DFT results

alpha-molybdenum trioxide [Pnma] / r²SCAN+U / volume: 12.2 Å³/atom; vs measured: volume 12.69 Å³/atom (diffraction)
AgMg3Pd(PO4)3 [C2/c] / r²SCAN+rVV10 / shear modulus: 61 GPa / Young's modulus: 158 GPa
CsRb3V4F12 [P63/mmc] / r²SCAN+U / mean surface energy of the equilibrium shape: 0.40 J/m² / share of the equilibrium shape on its main form of face: 53 % / flatness of the equilibrium shape: 1 / elongation of the equilibrium shape: 2.6 / sphericity of the equilibrium shape: 0.83 / formation energy of a 5 nm particle: -2.961 eV per atom
PrPaO4 [C2/m] / hybrid DFT (HSE06) (remark: 4f levels left out) / calculated least direct gap: 4.80 eV